Simulation summary

Compound & Space group & Case & observed & Method & Remark & Result \\
\hline
SnSi$_3$O$_8$ & No. 65 & uniaxial strain ∥ [100]: +2.4% & - & SCAN & - & strain energy 7.113 meV per atom; axial stress under uniaxial loading (tensile positive) 11.05 GPa \\
Sc$_3$TaO$_7$ & No. 20 & (010)-plane biaxial strain: +0.8% & - & PBEsol & - & strain energy 1.308 meV per atom; ⟨σ$_∥$⟩ (tension positive) 2.588 GPa \\
Cs$_2$LiIrC$_6$N$_6$ & No. 225 & (001)-plane biaxial strain: +2.4% & unstrained Cs2LiIrC6N6 (Fm-3m): volume = 19.25 Å³/atom (diffraction) & LDA & - & mean atomic volume 18.6 Å³/atom \\
Zn$_3$Ag$_5$ & No. 6 & using the Au$_3$Ag$_5$ cell parameters & - & PBE & - & electronic DOS in a window of about ±0.2 eV centered on the Fermi energy 0.303 states/eV per atom \\
LiBiHfSnO$_6$ & No. 216 & at 9 GPa & - & PET-OMat-S (machine-learned potential) & - & mean atomic volume 12.9 Å³/atom \\
hafnium zirconate & No. 59 & ε$_{biax}$ = +2% in the (001) plane, all other strains zero & - & vdW-DF-cx & - & calculated smallest direct gap 3.893 eV \\
TiNbGe$_2$Si$_2$ & No. 5 & (100)-plane biaxial strain: +0.8% & - & PET-MAD-S 1.6 (machine-learned potential) & - & mean atomic volume 15.3 Å³/atom \\
IrCoCu2Al4 & Cmm2 & under uniaxial strain of +2.25% in the [010] direction, other dimensions fixed & - & MACE-MPA-0 (machine-learned potential) & - & strain energy 6.144 meV per atom; axial stress under uniaxial loading (tensile positive) 6.617 GPa \\
cadmium(II) telluride & - & uniaxial strain ∥ [110]: -1.2% & - & PET-OMat-S+D3(BJ) (machine-learned potential) & - & strain energy 0.421 meV per atom; axial stress under uniaxial loading (tensile positive) -0.348 GPa \\
Ti$_6$GaSn & No. 187 & - & - & PET-OMat-S (machine-learned potential) & - & elastic stiffness coefficient c$_{44}$ 46.01 GPa \\
PbSn$_3$O$_4$ & No. 8 & - & - & r²SCAN+rVV10 & - & calculated E$_{gap}$ 1.60 eV \\
cesium manganese triiodide & No. 194 & (0001)-plane biaxial strain: +2% & unstrained CsMnI3 (P63/mmc): volume = 40.42 Å³/atom (diffraction) & r²SCAN & - & mean atomic volume 42.7 Å³/atom \\
Co$_3$Ni$_2$Si$_{10}$ & No. 12 & uniaxial strain ∥ [010]: -1% & - & PBE & - & maximum first-shell Si–neighbour separation r$_{max}$ 2.758 angstrom; mean transverse strain ε$_{trans}$ 0.322 % \\
barium ferroniobate & No. 139 & - & - & PBEsol & - & mean atomic volume 13.1 Å³/atom \\
GeSi$_5$N$_8$ & No. 6 & - & - & r²SCAN & - & calculated E$_{gap}$ 4.63 eV \\
Al$_6$P$_3$As$_2$Sb & No. 5 & strained +1.2% in shear between [010] and [001] & - & HSE06@PBE & - & calculated E$_{gap}$ 1.58 eV \\
AgLi$_3$H$_8$N$_4$ & No. 82 & (001)-plane biaxial strain: +1.5% & - & PBEsol & doubtful & hole eff. mass (directional harmonic avg.) 2.507 mₑ \\
Pt2Ni6GeSi7 & Pm & at 10 GPa & - & PBE & - & electronic DOS in a window of about ±0.4 eV centered on the Fermi energy 0.282 states/eV per atom \\
CsRbPdBr$_5$Cl & No. 44 & - & - & r²SCAN & doubtful & average electron effective mass 0.59 mₑ \\
PtSeTe & No. 156 & at 2 GPa & - & vdW-DF2 & doubtful: it relaxed to a cell whose proportions differ from the given one's by over 8% & lowest zone-center optical phonon frequency (negative if imaginary) 116.8 1/cm \\
PdPtSn$_8$ & No. 21 & - & - & LAK & - & electronic DOS in a window of about ±0.2 eV centered on the Fermi energy 0.311 states/eV per atom \\
digold trioxide & No. 43 & - & - & RPBE & - & calculated smallest direct gap 0.889 eV \\
WMoS4 & P-3m1 & -2% biaxial strain in the (0001) plane & - & CHGNet 0.3.0+D3(BJ) (machine-learned potential) & - & strain energy 10.33 meV per atom; ⟨σ$_∥$⟩ (tension positive) -4.786 GPa \\
Gd$_3$AsO$_7$ & No. 20 & - & - & PBE+U & - & largest local magnetic moment (spin contribution) 6.840 μ_B \\
ilmenite NaBiO3 & R-3 & - & volume = 14.30 Å³/atom (diffraction) & CHGNet 0.3.0 (machine-learned potential) & - & mean atomic volume 15.2 Å³/atom \\
hcp iridium & - & - & Ir (Fm-3m): density = 22.4 g/cm³ (298 K, rounded value) & PBE & - & lattice parameter a 2.748 angstrom; c 4.445 angstrom; density 21.96 g/cm^3; ⟨d$_{NN}$⟩ 2.731 angstrom; shortest Ir–X distance (X in the first shell) 2.731 angstrom; maximum first-shell Ir–neighbour separation r$_{max}$ 2.748 angstrom \\
Ti$_2$SeS & No. 25 & ε$_{biax}$ = +3.6% in the (010) plane, all other strains zero & - & SevenNet-l3i5 (machine-learned potential) & - & strain energy 35.90 meV per atom; ⟨σ$_∥$⟩ (tension positive) 9.078 GPa \\
CoBi$_2$O$_6$ & No. 1 & - & - & PBE+U & - & mean atomic volume 13.1 Å³/atom \\
Ti$_2$CuZnSi$_4$ & No. 115 & - & - & RPBE & - & calculated E$_{gap}$ 0.00 eV \\
cubic perovskite CsCaCl3 & Pm-3m & - & - & PBE & - & mean atomic volume 32.7 Å³/atom \\
Al$_2$GaInO$_6$ & No. 146 & +0.8% biaxial strain in the (0001) plane & - & PBE & - & strain energy 1.602 meV per atom; ⟨σ$_∥$⟩ (tension positive) 3.455 GPa \\
BaCaTi$_2$O$_6$ & No. 225 & (111)-plane biaxial strain: -0.75% & - & rigid-ion Morse (force field) & - & mean atomic volume 12.0 Å³/atom \\